First-principles data

Compound & Symmetry & System & Theory & Result & measured \\
\hline
tetragonal zirconium oxide & - & +2% uniaxial strain parallel to [100] & PET-OMAD-S (machine-learned potential) & volume 11.2 Å³ per atom & unstrained ZrO2 (P42/nmc): volume = 11.13 Å³/atom (diffraction) \\
PbGePAs & #160 & at p = 2 GPa & PBE+D3(BJ) & unit-cell parameter a 3.859 Å; unit-cell edge length c 25.12 Å; ρ 5.931 g/cm3; nearest-neighbor distance averaged over all atoms 2.424 Å & - \\
Ga3PSb2 & #44 & (010) plane strained biaxially by -1.2% & r2SCAN & volume 25.2 Å³ per atom & - \\
ZrMoTe4 & #187 & - & optB88-vdW & volume 29.7 Å³ per atom & - \\